Calculated properties

| crystal | symmetry | system | theory | remark | highest Γ-point phonon frequency [cm⁻¹] | measured |
|---|---|---|---|---|---|---|
| wurtzite AlAs | - | +0.75% uniaxial strain along [1-100] | DFT (PBE) | without LO-TO splitting | 349 | unstrained AlAs (zinc blende, F-43m): highest zone-centre phonon = 363 cm⁻¹ (Raman) |
| AlN | - | +1% uniaxial strain along [0001] | DFT (PBEsol) | without LO-TO splitting | 708 | AlN (F-43m): highest zone-centre phonon = 646 cm⁻¹ (film, infrared spectroscopic ellipsometry) |
| Mg₇ZnO₈ | P2/m | - | DFT (PBE) | without LO-TO splitting | 644 | - |
| alpha′-Ag3In | Pm-3m | - | DFT (PBE) | without LO-TO splitting | 140 | - |
| CdHgSe₂ | P3m1 | -2.4% uniaxial strain along [1-100] | optB88-vdW | without LO-TO splitting | 173 | - |
| SnGeO₄ | Cmmm | -0.75% uniaxial strain along [010] | rigid-ion Morse (force field) | without LO-TO splitting | 927 | - |
| WSSe | - | sheet, +3% biaxial strain in its plane | WC | without LO-TO splitting | 404 | - |
| NbWTi₂O₈ | Imm2 | - | PET-MAD-S 1.6 (machine-learned potential) | without LO-TO splitting | 714 | - |
| SbAsP2 | P1 | +4.5% shear strain between [010] and [100] | MACE-MPA-0+D3(BJ) (machine-learned potential) | without LO-TO splitting | 275 | - |
| Mo4S4Se3Te | P3m1 | - | GFN1-xTB (tight binding) | doubtful: it relaxed to a cell whose proportions differ from the given one's by over 8%; without LO-TO splitting | 370 | - |
| hexagonal CsMgCl₃ | P6₃/mmc | +1.5% uniaxial strain along [0001], other dimensions held | DFT (PBE) | without LO-TO splitting | 352 | - |
| monoclinic HfO₂ | P2₁/c | - | DFT (r2SCAN) | without LO-TO splitting | 770 | highest zone-centre phonon = 773 cm⁻¹ (Raman scattering) |
| Y₂GaAlN₄ | P2/m | on the lattice of Y2ScAlN4 | PET-OMAD-S (machine-learned potential) | without LO-TO splitting | 581 | - |
| Ba3CaH8 | Pm-3m | - | PET-MAD-S 1.6+D3(BJ) (machine-learned potential) | without LO-TO splitting | 1039 | - |
| PdNiGeSi | Pm | - | PET-OMat-S (machine-learned potential) | without LO-TO splitting | 371 | - |
| WMoS₂Se₂ | Pm | -3% biaxial strain in the (001) plane | GFN1-xTB (tight binding) | doubtful: it relaxed to a cell whose proportions differ from the given one's by over 8%; without LO-TO splitting | 411 | - |
| MgZnO2 | P-4m2 | +2.4% biaxial strain in the (100) plane | rigid-ion Morse (force field) | without LO-TO splitting | 588 | - |
| Ba₂FeNbO₆ | P4/mmm | - | MACE-MPA-0 (machine-learned potential) | not the ground state; without LO-TO splitting | 637 | - |
| KScO₂ | R-3m | +1.6% biaxial strain in the (0001) plane | DFT (LDA) | without LO-TO splitting | 525 | - |
| ZnIn2Se4 | I-4 | +2% biaxial strain in the (001) plane | PBE+D4 | without LO-TO splitting | 238 | - |
| rock-salt LiCl | - | +2% uniaxial strain along [111] | PET-MAD-S 1.6 (machine-learned potential) | without LO-TO splitting | 185 | LiCl (Fm-3m): highest zone-centre phonon = 201 cm⁻¹ (film, far-infrared transmission) |
| ScIn₃N₄ | Pm-3m | +1.2% uniaxial strain along [111] | DFT (PBE) | without LO-TO splitting | 466 | - |
| Hg4STe3 | Pmm2 | - | DFT (r2SCAN) | without LO-TO splitting | 224 | - |
| CdI₂ | - | two-dimensional crystal, +3% biaxial strain in its plane | DFT (LDA) | without LO-TO splitting | 140 | - |